compound	space group	case	functional	remark	result	observed
(011)-oriented VTiZnLiN₄ surface	Pc, #7	-	r2SCAN	may be polar	surface energy γ 1.61 J m-2	-
AlSi2	I41/amd	-	G0W0@r²SCAN	-	τe at 2 eV (G₀W₀) 9.8 fs; mean free path for inelastic scattering of 2 eV electrons at the G0W0 level 5.7 nm; mean free path for inelastic scattering of 5 eV electrons at the G0W0 level 1.9 nm; hot-hole lifetime at 2 eV (G0W0) 3.9 fs; hole IMFP at 2 eV (G0W0) 2.2 nm	-
HgTaSe2	P-6m2	-	r²SCAN+rVV10	-	site magnetic moment (max.) 0.36 Bohr magnetons; magnetization 0.00 T; modulus of the electron spin polarization P(EF) 0.00 %; min(E_non-FM) − EFM -27 meV per magnetic atom	-
dimolybdenum pentoxide	C2/c, #15	-	r²SCAN+U	-	site magnetic moment (max.) 0.44 Bohr magnetons; magnetization 0.00 T; min(E_non-FM) − EFM -9 meV per magnetic atom	-
Sn₅TiO₁₂	P-42₁m, #113	-	HSE06	-	calculated band gap 3.05 eV	-
KNiO2	Pbca	-	r²SCAN+U	-	site magnetic moment (max.) 1.81 Bohr magnetons; magnetization 0.00 T; min(E_non-FM) − EFM -186.6 meV per magnetic atom	-
Sn₄Ac₈O₃	Pmm2, #25	-	r2SCAN	-	incompressibility 56 GPa	-
TaMnTe	F-43m, #216	-	r²SCAN+rVV10	-	mass per unit volume 11.62 g/cm³; signed distance to the hull of all other phases (positive above) 369 meV/atom; atomization energy per atom 4.78 eV/atom	-
Zn₃Te₂S	Cc, #9	-	r²SCANh	-	calculated direct band gap 2.37 eV; calculated Eg^SOC 2.19 eV; mass per unit volume 5.30 g/cm³; signed distance to the hull of all other phases (positive above) 36 meV/atom	-
InY₃Te₆	Cmc2₁, #36	temperature: 900, bands: hse06, carriers: holes, doping: 19	AMSET without the carriers' screening of phonons (r²SCAN's bands fitted to HSE06's, with spin-orbit coupling)	-	AMSET hole drift mobility at T = 900 K 8 cm2/V·s; second-best-axis μp at 900 K computed with AMSET 5 cm2/V·s; POP share of the total hole scattering rate at 900 K (pure crystal) 95 %; Fröhlich scattering rate for holes in the pristine material at 900 K 266.2 per ps; hole drift mobility μ computed using AMSET at a carrier density of 10¹⁹ cm⁻³ and 900 K 8 cm2/V·s; p-type conductivity at p = 10¹⁹ cm⁻³ and 900 K (AMSET) 12 S/cm	-
BiDyO₃	R3c, #161	-	HSE06	-	E_form -2.37 eV/atom	-
ordered WSe₁.₅S₀.₅	P-6m2, #187	temperature: 300	r²SCAN+rVV10	-	isotopically pure average lattice thermal conductivity at 300 K (r2SCAN, BTE) 62.31 W/(m·K); four-phonon scattering rate of heat-carrying phonons normalized to their total rate at 300 K (Boltzmann equation, r2SCAN functional) 3.0 %; phonon MFP at 50% of cumulative κL at 300 K from the Boltzmann transport equation with r2SCAN 234.4 nm	-
Cu₂SiTe₃	Cc, #9	temperature: 300	derived from AMSET without the carriers' screening of phonons (r²SCAN's bands fitted to HSE06's, with spin-orbit coupling), and from the phonons' Boltzmann equation (r²SCAN)	-	peak p-type ZT at 900 K with the lattice thermal conductivity scaled from 300 K 1.27	-
Sc₃CoO₆	R-3, #148	-	HSE06	-	calculated direct band gap 4.55 eV	-
Bi₃Sm₈O₉	I-4m2, #119	-	r²SCAN+rVV10	4f levels left out	calculated band gap 0.00 eV	-
MnW₂B₂	P4/mbm, #127	-	r2SCAN	-	atomic volume 10.6 Å³/atom	volume = 10.58 Å³/atom (diffraction)